At the BEEF-vdW level, SrSn2Se4 (space group Fdd2) (remark: it relaxed far from the starting structure) shows a cell volume per atom of 32.7 Å^3/atom. As measured, it has a volume of 28.99 Å³/atom (293 K, diffraction).